Computed values

When AgCu2Sn (R-3m) (at 1.5 GPa) is calculated with PBEsol, the mean atomic volume is 15.3 A^3/atom.

We ran PBE+D3(BJ) on HfS$_{3}$ (P2$_{1}$/m, No. 11) (+4.5% (001) biaxial strain) and found that its strain energy is 34.18 meV/atom and its mean in-plane stress (negative in compression) is 5.814 GPa.

When TaCu (Pm-3m) (started as P4/mmm) is calculated with PBE, the bulk modulus is 187 GPa.

When 4H-ZnSe (+2.4% (0001) biaxial strain) is calculated with SevenNet-0 (machine-learned potential), the mean atomic volume is 24.4 A^3/atom. When unstrained ZnSe (F-43m) is measured, the volume is 22.76 Å³/atom (diffraction).

We ran PET-OMAD-S+D3(BJ) (machine-learned potential) on CdZn$_{7}$S$_{8}$ (P3m1, No. 156) (sheared by +5.4% between the [0001] and [1-100] axes) and found that its strain energy is 4.432 meV/atom and its shear stress σ$_{s}$ is 1.344 GPa.

We ran revTPSS on Ni (Fm-3m) and found that its magnetic moment per atom is 0.67 μB/atom. As measured, it has a saturation moment per atom of 0.606 μB (fcc, 0 K).

We ran vdW-DF-C09 on PtCoAl$_{2}$ (P4/mmm, No. 123) (remark: doubtful: it includes the strain energy of another functional's geometry) and found that its heat of formation is -0.74 eV atom⁻¹.

When HfRu$_{2}$VO$_{8}$ (P-4m2, No. 115) is calculated with r²SCAN, the heat of formation is -2.04 eV atom⁻¹.

We ran r²SCAN on NbTaCSi (R3m, No. 160) and found that its heat of formation is -0.42 eV atom⁻¹.

When NbSiAs (P4/nmm, No. 129) is calculated with PET-OMat-S (machine-learned potential), the bulk modulus is 153 GPa.

When InGaP$_{2}$ (P-4m2, No. 115) (in the InGaAs$_{2}$ lattice) is calculated with PBE, the elastic tensor component C$_{44}$ is 37.83 GPa, the Poisson's ratio (Voigt–Reuss–Hill average) is 0.115, the polycrystalline longitudinal sound velocity is 4.391 km s⁻¹, the S-wave velocity of the polycrystalline material is 2.895 km s⁻¹ and the Debye temperature from elastic constants is 316.0 K.

When AgCuBr$_{2}$ (R3m, No. 160) (uniaxial [0001] strain of +2.25%, laterally clamped) is calculated with GFN1-xTB (tight binding), the effective mass of electrons is 0.54 m₀.

We ran rev-vdW-DF2 on ZrTi$_{2}$MoSi$_{8}$ (C222, No. 21) (-1.2% [001] uniaxial strain) and found that its density of electronic states g(E) within roughly 0.4 eV on either side of the Fermi level is 0.352 states/eV per atom.

We ran PBE+D3(BJ) on Ag$_{4}$ClI$_{3}$ (P3m1, No. 156) (sheared by +1.5% between the [1-100] and [0001] axes) and found that its strain energy is 0.112 meV/atom and its shear stress σ$_{s}$ is 0.085 GPa.

We ran GW (G0W0@PBEsol) on Ga$_{3}$AlO$_{6}$ (Cm, No. 8) and found that its calculated VBM–CBM gap is 4.41 eV. Experimentally, Al0.5Ga1.5O3 (alloy, monoclinic beta, C2/m) has a band gap of 5.15 eV (film, XPS energy loss onset).

When FeTeS (Pmn2$_{1}$, No. 31) (sheared by +6.75% between the [001] and [100] axes) is calculated with LDA+U+SOC, the calculated VBM–CBM gap is 0.39 eV.